{"compound": "CaMg5Cu2", "space_group": "Immm", "system": "(010) surface, 8.2 Å film", "method": "HSEsol", "E_vac − E_F [eV]": 3.33}
{"compound": "NaFeS₂O₈", "space_group": "C2/m, #12", "system": "neutral Fe_S, relative to the pure elements, supercell of 36 atoms", "method": "GAM", "remark": "not the ground state; doubtful: it includes the strain energy of another functional's geometry", "defect formation enthalpy ΔH_f [eV]": 4.50}
{"compound": "In₅AlAs₆", "space_group": "Pm, #6", "system": "neutral V_As (site 3 of 6), relative to the pure elements, supercell of 24 atoms", "method": "hybrid DFT (HSE06)", "remark": "doubtful: it includes the strain energy of another functional's geometry", "defect formation enthalpy ΔH_f [eV]": 2.86}
{"compound": "AgAsO3", "space_group": "C2/m", "system": "(110) surface, 16.3 Å film", "method": "PBEsol+D3(BJ)", "remark": "doubtful: it includes the strain energy of another functional's geometry", "surface energy σ [J m⁻²]": 1.06}
{"compound": "MgHf₂In₃ (110)", "space_group": "P4/mmm, #123", "system": "slab thickness = 4.4 Å", "method": "DFT (PBEsol)", "E_vac − E_F [eV]": 4.01}
{"compound": "Ga₃Al₄N₇", "space_group": "R3̄m, #166", "method": "hybrid DFT (HSE06)", "formation enthalpy [eV per atom]": -0.79}
{"compound": "MgY2HfO6", "space_group": "P21/c", "method": "MACE-MPA-0 (machine-learned potential)", "formation enthalpy [eV per atom]": -3.52}
{"compound": "InGa₂As₂Sb (100)", "space_group": "I4̄m2, #119", "system": "slab thickness = 4.2 Å", "method": "r2SCAN+SOC", "remark": "doubtful: it includes the strain energy of another functional's geometry", "surface energy σ [J m⁻²]": 0.48}
{"compound": "Rh₃CuGa₄ (100)", "space_group": "I4/mmm, #139", "system": "slab thickness = 8.0 Å", "method": "DFT (PBEsol)", "E_vac − E_F [eV]": 4.75}
{"compound": "Sc₅SiS₅ (100)", "space_group": "C2/m, #12", "system": "slab thickness = 16.5 Å", "method": "DFT (r2SCAN)", "calculated band gap [eV]": 0.00}
{"compound": "ScTaGa", "space_group": "P4/nmm, #129", "system": "Sn_Ga, 1 in every 8 substituted", "method": "LAK", "density of states within about 0.4 eV of the Fermi energy [states/eV per atom]": 0.537}
{"compound": "Rb₂Co₂NiS₄", "space_group": "Fmmm, #69", "system": "neutral V_Ni, relative to the pure elements, supercell of 36 atoms", "method": "hybrid DFT (HSE06)", "remark": "doubtful: it includes the strain energy of another functional's geometry", "defect formation enthalpy ΔH_f [eV]": 2.85}
{"compound": "K₂TlBr₃ (010)", "space_group": "Immm, #71", "system": "slab thickness = 16.3 Å", "method": "hybrid DFT (HSE06)", "E_vac − E_CBM [eV]": 1.54}
{"compound": "In2Al6P5As3", "space_group": "P3m1", "system": "neutral In vacancy (next to 4 P), 64-atom cell", "method": "PBEsol+SOC", "remark": "doubtful: the moment doesn't fit the electron count, so bands are partly filled on this k-mesh", "net spin magnetic moment per cell [μB]": 0.784, "maximum spin magnetic moment on a single atom [μB]": 0.233, "largest single-atom μ_orb (magnitude) [μB]": 0.001}
{"compound": "CsCd4P3", "space_group": "P4/mmm", "system": "neutral P vacancy (4-fold site), 32-atom cell, from the pure elements", "method": "DFT-LDA", "remark": "doubtful: it includes the strain energy of another functional's geometry", "defect formation enthalpy ΔH_f [eV]": 1.65}
{"compound": "MnCuO2", "space_group": "I4122", "method": "DFT (r2SCAN)", "cell volume per atom [A^3/atom]": 11.3, "observed": "MnCuO2 (C2/m): volume = 11.38 Å³/atom (diffraction)"}